- CdGaTeI3 in Cm: HSE06 computed least direct gap 2.43 eV, computed band gap with spin-orbit coupling 2.21 eV
- Mn3CrO6 in Ia-3: r2SCAN computed least direct gap 0.97 eV
- GeTaSe4 in Cmc21: r2SCAN+rVV10 computed least direct gap 0.37 eV
- CaNi3Se4 in Pmma: r2SCAN computed least direct gap 0.35 eV
- Hg2CdI4 in I-42m: HSE06 computed least direct gap 1.88 eV, computed band gap with spin-orbit coupling 1.83 eV
- PoTeSe in P3m1: rev-vdW-DF2 computed least direct gap 0.38 eV
- RbLuZnWO6 in P21: r2SCANh computed least direct gap 4.71 eV, computed band gap with spin-orbit coupling 4.53 eV, density 7.31 g/cm³, energy above competing phases 62 meV/atom
- LaTi3O6 in P-1: r2SCAN+U computed least direct gap 0.60 eV
- Sr2N2Se in I41/amd: HSE06 computed least direct gap 1.77 eV
- Be19B2C9 in P63mc: r2SCANh computed least direct gap 2.55 eV, density 2.47 g/cm³, energy above competing phases 38 meV/atom
- AgCu2SbO4 in C2/c: r2SCAN+rVV10 computed least direct gap 0.18 eV
- Ba2MgIrO6 in R-3m: HSE06 computed least direct gap 1.92 eV
- BiSnCl5 in P21/c: r2SCAN computed least direct gap 3.19 eV
- Nd2Cu3O6 in C2/m: r2SCAN+U (remark: 4f levels left out) computed least direct gap 1.44 eV
- La2ZnRhSe6 in P-1: r2SCAN+rVV10 computed least direct gap 0.55 eV
- ZrO2 in P4/n: HSE06 computed least direct gap 5.22 eV [experiment: ZrO2 (monoclinic, P21/c): smallest direct gap 5.3 eV (electron energy loss spectroscopy)]